Simulation summary

[PET-OMat-S (machine-learned potential)] La2FeAlO6 (space group R-3) (remark: without LO-TO splitting): highest-frequency Γ mode without LO–TO splitting = 600 cm⁻¹
[GGA-PBEsol] BiSi2NbO8 (space group I-4m2), +1.5% axial strain in the [001] direction: average volume per atom = 11.8 Å^3/atom
[GGA-PBE] γ-titanium aluminide: density of states within about 0.2 eV of the Fermi energy = 0.917 states/eV per atom, average Fermi velocity = 3.639 10⁵ m/s, polarization-averaged intraband plasma energy = 4.790 eV, Drude plasma frequency for light polarized in the basal plane = 4.956 eV, unscreened plasma frequency along c = 4.441 eV, direction-averaged resistivity scaling figure of merit (ρ_0λ) = 8.979 10⁻¹⁶ Ω m²
[PBE+U] AgCrGeO4 (space group P6_222): magnetic moment per atom = 0.43 μB/atom
[MACE-MPA-0 (machine-learned potential)] Pd5Ge2 (space group R-3m): E_f = -0.40 eV per atom
[GGA-PBE] Mg5AgAuZn5 (space group Pm), (010)-plane biaxial strain: -1.5% (remark: doubtful: the average over energy may be far from the value at the Fermi level itself, and can even change the other way): density of states within about 0.4 eV of the Fermi energy = 0.337 states/eV per atom
[LDA] hexagonal close-packed rhenium: average volume per atom = 14.3 Å^3/atom [expt.: volume 14.71 Å³/atom (diffraction)]
[rigid-ion Morse (force field)] Ba2ZrSnO6 (space group P4/mmm), (001)-plane biaxial strain: +1.2%: average volume per atom = 14.7 Å^3/atom
[GGA-PBEsol] WMo5N6 (space group C2/m): density of states within about 0.4 eV of the Fermi energy = 0.462 states/eV per atom, G_Hill = 244.2 GPa, E_VRH = 605.4 GPa
[MACE-MPA-0 (machine-learned potential)] RuNbO4 (space group Cmmm), +2.4% axial strain in the [100] direction: average volume per atom = 11.8 Å^3/atom
[r²SCAN] GeSiO4 (space group P21), at 12 GPa: calculated band gap = 4.76 eV
[LDA] TaRe (space group Cmmm): density of states within about 0.2 eV of the Fermi energy = 0.520 states/eV per atom, average Fermi velocity = 7.148 10⁵ m/s
[HSE06@PBE] ordered Mg0.5Zn0.5O (space group P3m1), (0001)-plane biaxial strain: +1.5%: calculated band gap = 3.44 eV [expt.: Mg0.5Zn0.5O (alloy): band gap 4.5 eV (film, metastable solid solution)]
[MACE-MPA-0+D3(BJ) (machine-learned potential)] LaScSi2O7 (space group C2): bulk modulus = 136 GPa
[MACE-MPA-0 (machine-learned potential)] Li2Mn2PAs (space group P4mm): E_f = -0.58 eV per atom
[PBE0] CdScInO4 (space group R3m): calculated lowest direct bandgap = 3.281 eV